According to vdW-DF-cx, A15 V3Ga (space group Pm-3n) has a net magnetization of 0.00 μB/atom.
At the HSEsol level, inverse Heusler CoFe2Si shows a net magnetization of 1.52 μB/atom. Experiment gives it a saturation moment per atom of 1.22 μB (polycrystal, 5 K, SQUID magnetometry at 5 T).
At the rev-vdW-DF2 level, A15 IrTi3 shows a net magnetization of 0.00 μB/atom.
According to PBE, 9R-BaRuO3 (space group R-3m) has a net magnetization of 0.00 μB/atom. As measured, BaRuO3 (3C cubic perovskite, Pm-3m) has a saturation moment per atom of 0.16 μB.
At the LDA level, Cr2GeC MAX phase shows a net magnetization of 0.00 μB/atom.
At the RPBE level, fluorite-type LaH2 shows a net magnetization of 0.00 μB/atom.
At the r2SCAN+U+rVV10 level, CdI2-type CoBr2 (remark: in its own antiferromagnetic order) shows a net magnetization of 0.00 μB/atom.
According to r2SCAN0, spinel Cr2ZnSe4 has a net magnetization of 0.86 μB/atom. Experimentally, it has a saturation moment per atom of 0.8571 μB (spinel, 2 K, magnetisation).